DFT results

r²SCAN run on MnSb2O6 (#162) finished: mean atomic volume = 12.2 Å^3/atom; vs measured: volume = 12.16 Å³/atom (298 K, diffraction)
r²SCAN run on Mg2NbN3 (#38) finished: mean atomic volume = 18.1 Å^3/atom
r²SCAN run on KTi2F7 (#139) finished: mean atomic volume = 12.7 Å^3/atom
r²SCANh run on Ba2Co2O5 (#4) finished: mean atomic volume = 15.2 Å^3/atom